Calculated properties

PBE predicts that the (11-20) Ge2SiC surface (space group P3m1, #156) (3.6 Å slab) has an E_vac − E_CBM of 4.4 eV.

PET-OMat-S+D3(BJ) (machine-learned potential) gives In6Se3Te2S (space group Cm, #8) a polycrystalline shear modulus in the Voigt-Reuss-Hill approximation of 13.17 GPa, a Young's modulus E in the Hill approximation of 33.74 GPa, a highest phonon frequency at q = 0 for the cell used in the calculation of 269.4 cm⁻¹ and an excess enthalpy over a mechanical mixture of R3m In2SeS and R3m In2SeTe of -5.016 meV/atom.

HSE06 predicts that the (100) GaAl2As3 surface (space group Imm2, #44) (4.0 Å slab) has an E_vac − E_CBM of 3.4 eV.

PBEsol predicts that M'-YTaO4 (space group P2/c) has a cell parameter a of 5.105 angstrom, a unit-cell edge length b of 5.422 angstrom, a unit-cell parameter c of 5.287 angstrom and a lattice angle β of the conventional cell of 96.73 °. When it is measured, a = 5.11, c = 5.292 Å (XRD, on the paper's own axes).

PW91 gives Pb3SiGe2Sn2 (space group Fmm2, #42) (remark: doubtful: it includes the strain energy of another functional's geometry) a formation energy of 0.2 eV per atom.

LDA predicts that the (100) MgCuSe2 surface (space group Pmn2_1, #31) (6.0 Å slab) has an electronic DOS in a window of about ±0.2 eV centered on the Fermi energy of 0.708 states/eV per atom.

r2SCAN+rVV10 predicts that a neutral Ca-site vacancy in Na4CaCS (space group P-6m2, #187) (simulation box of 28 atoms) (remark: doubtful) has an electronic DOS in a window of about ±0.4 eV centered on the Fermi energy of 0.301 states/eV per atom.

EAM (force field) predicts that the (010) Ta3WMo2 surface (space group Amm2, #38) (4.8 Å slab) has a surface energy γ of 2.5 J/m².

PBEsol gives the (100) Au2SnTe3 surface (space group Imm2, #44) (6.8 Å slab) a mean nearest-neighbour (NN) spacing of 2.686 angstrom, a vertical distance between the film's topmost and bottommost nuclei of 5.094 angstrom and a minimum atomic pair distance r_min of 2.643 angstrom.

PBEsol predicts that the (100) Hf4ZrC5 surface (space group C2/m, #12) (18.9 Å slab) has an electronic DOS in a window of about ±0.2 eV centered on the Fermi energy of 0.322 states/eV per atom.

r²SCAN predicts that Sr2HfZrO6 (space group I4/m, #87) (remark: doubtful: it includes the strain energy of another functional's geometry) has an excess enthalpy over a mechanical mixture of I4/mcm SrHfO3 and I4/mcm SrZrO3 of 0.176 meV/atom.

PBEsol predicts that the (010) TaNb2C3 surface (space group Immm, #71) (6.7 Å slab) has a WF of 3.6 eV.

PBE gives Pb substituting for In in K2NaInP2 (space group C2/c) (1 in 4) an energy of substitution of 1.1 eV.

MACE-MPA-0+D3(BJ) (machine-learned potential) predicts that YGaAl2O6 (space group R3) has a B0 of 184 GPa.

EAM (force field) predicts that the (110) L10 NiFe surface (space group P4/mmm, #123) (8.9 Å slab) has a surface energy γ of 1.9 J/m².

LDA gives VSnS4 (space group P2/m, #10) a net magnetization of 0.1 μB/atom.